First-principles data

We ran r²SCAN on Mn₂FeSi in Cmcm and found that its total magnetic moment per atom is 2.02 μB/atom.
We ran r²SCAN on ThUPdPt₅ in P4/mmm (remark: the magnetic order is undecided) and found that its total magnetic moment per atom is 0.29 μB/atom.
We ran HSE on NaLi(BF₄)₂ in R32 and found that its total magnetic moment per atom is 0.00 μB/atom.
We ran r²SCAN on Sc₃In in Pmmn and found that its total magnetic moment per atom is 0.48 μB/atom. When Sc3In (P63/mmc) is measured, the saturation moment per atom is 0.03 μB.
When Ag₂TeI₄ in P4₂/mnm is calculated with r²SCAN, the total magnetic moment per atom is 0.00 μB/atom.
When AgIrF₆ in P4₂/mcm is calculated with GGA-PBE, the total magnetic moment per atom is 0.25 μB/atom.
We ran r²SCAN on LiS₄ in C2 and found that its total magnetic moment per atom is 0.00 μB/atom.
We ran r²SCAN on Zr2P in I4/mcm and found that its total magnetic moment per atom is 0.00 μB/atom.
When La2NiZrO6 in P21/c is calculated with GGA-PBE, the total magnetic moment per atom is 0.00 μB/atom.
We ran r²SCAN on UCuP₂ in I4/mmm and found that its total magnetic moment per atom is 0.57 μB/atom. As measured, it has a saturation moment per atom of 0.245 μB (single crystal, magnetisation).
We ran r²SCAN on Ti₄MoCu in P4/mmm (remark: the magnetic order is undecided) and found that its total magnetic moment per atom is 0.17 μB/atom.
We ran r²SCAN on Al₁₇Mo₄S₃₂ in P4̄m2 (remark: the magnetic order is undecided) and found that its total magnetic moment per atom is 0.02 μB/atom.
We ran GGA-PBE on TiPdSb in F4̄3m and found that its total magnetic moment per atom is 0.27 μB/atom.
We ran r²SCAN+rVV10 on K₂CoS₂ in Ibam and found that its total magnetic moment per atom is 0.00 μB/atom.
We ran rev-vdW-DF2 on Pd₃S₄Cl₂ in P1̄ and found that its total magnetic moment per atom is 0.00 μB/atom.
We ran r²SCAN+rVV10 on Ba2GdCl7 in P21/c (remark: the magnetic order is undecided) and found that its total magnetic moment per atom is 0.70 μB/atom.
When MgWO₂(O₂)₂ in C2 is calculated with r²SCAN, the total magnetic moment per atom is 0.00 μB/atom.
We ran r²SCAN+rVV10 on KNaSnSb2 in I-4m2 and found that its total magnetic moment per atom is 0.00 μB/atom.
We ran r²SCAN+U on TaVF₇ in R3 (remark: the magnetic order is undecided) and found that its total magnetic moment per atom is 0.33 μB/atom.
When HfNi₃Au₂ in Cmc2₁ is calculated with r²SCAN, the total magnetic moment per atom is 0.00 μB/atom.
We ran r²SCAN+U+rVV10 on MnThI₆ in P3̄1c (remark: the magnetic order is undecided) and found that its total magnetic moment per atom is 0.00 μB/atom.
We ran GGA-PBE on K2PtSe2 in Immm and found that its total magnetic moment per atom is 0.00 μB/atom.
We ran r²SCAN+U on Tl3Mo2Cl9 in R3m and found that its total magnetic moment per atom is 0.00 μB/atom.
We ran r²SCAN on ScMn₂Ga₃ in P4/mmm and found that its total magnetic moment per atom is 0.00 μB/atom.